DFT results

## Cu2FCl (P4/mmm), under 2 GPa
PET-OMAD-S (machine-learned potential) results
volume: 13.1 Å³/atom

## Sn6O (P-31m), under 4 GPa
SevenNet-0 (machine-learned potential) results
volume: 22.1 Å³/atom

## B2 CsCl, +1.5% isotropic strain within the (001) plane
LAK results
volume: 36.1 Å³/atom
experiment: unstrained CsCl (Pm-3m): volume 35.04 Å³/atom (diffraction)

## Sb2S3 (R-3m)
LDA results
volume: 23.0 Å³/atom
experiment: Sb2S3 (Pnma): volume 24.37 Å³/atom (diffraction)